[r2SCAN meta-GGA] AlBN2 [Pmc21], at 2 GPa (remark: without LO-TO splitting): top zone-centre optical mode = 1021 cm⁻¹
[DFT (PBEsol)] Mg2Sc2N2SO [I4/mmm, no. 139]: speed of sound (shear waves, polycrystal) = 5.419 km s⁻¹, θ_D^el = 774.5 K
[PET-MAD-S 1.6 (machine-learned potential)] Au4Ag2ZnCd [I4/mmm, no. 139]: ΔE_f = -0.12 eV per atom
[DFT (PBEsol)] Ni10SnSb [C2/m, no. 12]: ΔE_f = -0.11 eV per atom
[r²SCAN+D3(BJ)] CdPSeO2 [C2/m, no. 12]: calculated minimum direct band gap = 2.625 eV
[DFT-LDA] Na3LaO3 [Pm-3m, no. 221]: ΔE_f = -2.24 eV per atom
[HSE06 hybrid DFT] Rh2O3(II)-type gallium(III) oxide, [001] axis strained uniaxially by -2% (remark: without LO-TO splitting): top zone-centre optical mode = 767 cm⁻¹; vs expt.: unstrained Ga2O3 (β, C2/m): highest zone-centre phonon 772 cm⁻¹ (298 K, Ag(10), highest Raman-active mode)
[HISS] NbRuIrCo [Pmmm, no. 47], at a pressure of 3 GPa: density of states within about 0.2 eV of the Fermi energy = 0.404 states/eV per atom, average band velocity magnitude at E_F = 6.640 10⁵ m/s
[HSE06 hybrid DFT] MgZn5O6 [P-3m1]: atomic volume = 9.7 Å^3/atom
[MACE-MPA-0 (machine-learned potential)] CaMg2Au2 [I4/mmm, no. 139]: modulus of rigidity (Hill average) = 13.99 GPa, Young's modulus (Voigt–Reuss–Hill average) = 38.32 GPa, elastic stiffness constant C11 = 54.22 GPa, elastic stiffness constant C12 = 44.46 GPa, elastic stiffness constant C13 = 40.43 GPa, elastic stiffness constant C33 = 89.48 GPa
[HSE06 hybrid DFT] Al4As3Sb [Pmm2, no. 25], at a pressure of 1.5 GPa: calculated bandgap = 1.43 eV
[r2SCAN meta-GGA] NbAu5 [Cmmm], -2.4% uniaxial strain along [001]: lowest optical-branch frequency at the BZ center (negative for an imaginary mode) = 50.25 cm⁻¹
[r2SCAN meta-GGA] TaVMoIr [F-43m]: density of states within about 0.2 eV of the Fermi energy = 0.855 states/eV per atom, average band velocity magnitude at E_F = 3.210 10⁵ m/s, isotropically averaged Drude plasma energy = 4.109 eV, directionally averaged resistivity–mean free path product = 10.81 10⁻¹⁶ Ω m²
[HSE06 hybrid DFT] SrPbWMoO8 [I-4, no. 82]: calculated bandgap = 4.46 eV
[DFT (PBEsol)] pilsenite (Bi4Te3) (remark: without LO-TO splitting): top zone-centre optical mode = 133 cm⁻¹; vs expt.: Bi4Te3 (R-3m): highest zone-centre phonon 132.2 cm⁻¹ (film, 50 nm, Raman)
[HSE06 hybrid DFT] RbZnSb [F-43m]: ΔE_f = -0.06 eV per atom